DFT results

Task: estimate the r²SCAN+rVV10 result for Ga2SbAs [Pna21].
Answer: formation enthalpy -0.3 eV per atom

Q: What does r²SCAN+rVV10 give for In₄Se₃ [R3̄m, no. 166]?
A: The formation enthalpy is -0.5 eV per atom.

Task: estimate the r²SCAN, against HSE06's band edges result for a Ga-on-Ge substitution in AgInGeS₄ [I4̄, no. 82].
Answer: E_C − E_D 2.23 eV, acceptor ionisation energy (E_A − E_V) 0.57 eV, depth of the defect's deepest level from the nearer band edge 0.57 eV, photon energy at the acceptor emission maximum 1.78 eV and classical capture barrier 3.21 eV

Task: estimate the r²SCAN result for the ordered Ga₀.₅Al₀.₅F₃(110) surface [Fm3̄m, no. 225].
Answer: ionization potential 10.8 eV

Q: What does r²SCAN give for Na₂Si₆O₁₃ [C2/c, no. 15]?
A: The theoretical density is 2.34 g/cc, the formation energy ΔE_cp relative to the most competing phases is 8 meV atom⁻¹ and the cohesive energy of the solid is 6.08 eV per atom.

Q: What does r²SCAN+rVV10 give for In2PbP2 [P63/mmc]?
A: The average volume per atom is 26 A^3/atom.

Task: estimate the the study of a defect (r²SCAN, against HSE06's band edges) result for the Co interstitial in Al₃SiCN₃ [Cmc2₁, no. 36].
Answer: defect formation energy at mid-gap under the most favorable growth conditions 5.41 eV and mid-gap formation enthalpy ΔH_f of the Co interstitial (Δμ_Co = 0 relative to the element) 5.05 eV

Experiment gives YTaO4 (C2/c) an optical gap of 5.0 eV (single crystal, absorption edge from Tauc plots of polarized transmittance).
Task: estimate the HSE result for M-YTaO₄.
Answer: calculated minimum vertical gap between the valence and conduction bands 5.87 eV

Task: estimate the HSE06+D3 result for YSiTe₃ [P3̄1m, no. 162].
Answer: formation enthalpy -0.9 eV per atom

Q: What does r²SCAN+U give for CsTiCl₃ [Pm3̄m, no. 221]?
A: The modulus of elasticity in shear is 21 GPa and the Young modulus is 52 GPa.

Q: What does the study of a defect (r²SCAN, against HSE06's band edges) give for the H interstitial in MgGa₂Te₄ [I4̄, no. 82]?
A: The defect formation energy at mid-gap under the most favorable growth conditions is 1.75 eV.

Q: What does r²SCAN+rVV10 give for LiCa₂ICl₃F [P1̄, no. 2]?
A: The bulk modulus B_0 is 17 GPa.

Task: estimate the r²SCAN result for Zn2In2N3 [P-3m1].
Answer: average volume per atom 15 A^3/atom

Task: estimate the r²SCAN+rVV10 result for the Li₂CdSe₂(102) surface [P4₂/nmc, no. 137].
Answer: ionization potential 4.9 eV

Q: What does r²SCAN give for the La₃Ga₁₄Pb₂(001) surface [I4/mmm, no. 139]?
A: The γ_surf is 0.1 J/m^2.

Q: What does RPBE give for the chalcopyrite CuAlS₂(110) surface?
A: The ΔE_ads(NH₃) at the RPBE level is -1.22 eV.